Simulation summary

With PET-OMat-S (machine-learned potential), we obtain for ordered Ta₀.₅Nb₀.₅P (#187) an elastic tensor component C44 of 183.6 GPa, a Poisson's ratio (Voigt–Reuss–Hill average) of 0.239, a polycrystalline longitudinal sound velocity of 6.357 km s⁻¹, a vt (polycrystal) of 3.721 km s⁻¹ and a Debye temperature (elastic) of 486.8 K. Calculations on ordered GaTe₀.₅S₀.₅ (#166) (+0.5% equibiaxial strain in (101̄0)) with revTPSS yield a N(E) within ~0.2 eV of EF of 0.440 states/eV per atom and an average Fermi velocity of 8.170 10⁵ m/s. Calculations on an atomically thin sheet of PtSSe (biaxial in-plane strain ε = +1%) with MS2 yield a strain energy of 2.148 meV atom⁻¹ and an avg. in-plane σ2D (tension > 0) of 1.045 N/m. Calculations on Sn₉Pb (#5) with MACE-MPA-0 (machine-learned potential) yield an E_f of 0.04 eV/atom. With HSE06@PBE, we obtain for yttrium orthotantalate (#115) (under 3 GPa pressure) a computed direct band gap of 4.726 eV. In experiments on YTaO4 (C2/c) at ambient pressure, the band gap is 5.0 eV (transmittance). Calculations on TaTlO₄ (#36) (+1.6% equibiaxial strain in (001)) with HSE06@PBE yield a computed direct band gap of 1.878 eV. Calculations on indium gallium zinc oxide (#160) (+1.5% uniaxial deformation along [0001]) with PBEsol (remark: doubtful) yield a harmonic average of the effective mass of holes over crystal directions of 0.990 m₀. With HSE06, we obtain for an atomically thin sheet of SnTiS₂Se₂ (at the lattice parameters of HfSnS₂Se₂) (remark: doubtful: this k-mesh is coarse for a metal) a work function φ of 6.21 eV. Calculations on Zr₂SrBaO₆ (#123) (-0.75% equibiaxial strain in (001)) with PBE0@PBE yield a computed direct band gap of 6.094 eV. With PET-MAD-S 1.6 (machine-learned potential), we obtain for omeiite (OsAs₂) an E_f of -0.29 eV/atom. With PET-MAD-S 1.6 (machine-learned potential), we obtain for MoTaHfC₃ (#164) (-1.5% uniaxial deformation along [112̄0]) a strain energy of 2.529 meV atom⁻¹ and a uniaxial stress σ (positive in tension) of -4.823 GPa. Calculations on ordered PdGe₀.₄Si₀.₆ (#12) with MACE-MPA-0 (machine-learned potential) yield a volume per atom of 16.1 Å3/atom.